{"formula": "ordered Ga0.25Al0.75N", "sg": "P3m1, no. 156", "case": "+2.4% uniaxial strain along [0001]", "xc": "WC", "calculated direct band gap [eV]": 3.055, "experimental value": "Ga0.25Al0.75N (alloy, wurtzite, P63mc): band gap 5.25 eV (film, 300 K, deep-UV photoluminescence)"}
{"formula": "hexagonal Mn3Ge", "sg": "P63/mmc", "case": "-0.75% uniaxial strain along [0001]", "xc": "r²SCAN", "calculated band-gap energy [eV]": 0.00, "experimental value": "unstrained Mn3Ge (phase not stated): band gap 0 eV (a metal, no gap)"}
{"formula": "CuCdScS3", "sg": "Cm, no. 8", "xc": "LDA", "remark": "doubtful: it includes the strain energy of another functional's geometry", "heat of formation [eV/atom]": -1.02}
{"formula": "MnNi2Al3", "sg": "P4/mmm, no. 123", "xc": "HSE06", "remark": "doubtful", "G_Hill [GPa]": 76.15, "polycrystalline Young's modulus (Hill) [GPa]": 189.6, "elastic tensor component C11 [GPa]": 200.2, "elastic tensor component C12 [GPa]": 78.74, "elastic tensor component C13 [GPa]": 100.1, "elastic tensor component C33 [GPa]": 159.8}
{"formula": "Ca2CdZnTe2Se2", "sg": "Pmm2, no. 25", "xc": "mTASK", "calculated band-gap energy [eV]": 2.83}
{"formula": "Ca2CdH6", "sg": "Fm-3m, no. 225", "xc": "AFQMC", "energy of cohesion [eV/atom]": 2.263}
{"formula": "NaCaSeCl", "sg": "R3m, no. 160", "xc": "GGA-PBEsol", "static refractive index n(0) averaged over directions": 1.975, "refractive index difference ne − no": -0.128}
{"formula": "NbPtIn", "sg": "F-43m, no. 216", "xc": "HSE06", "calculated band-gap energy [eV]": 1.04}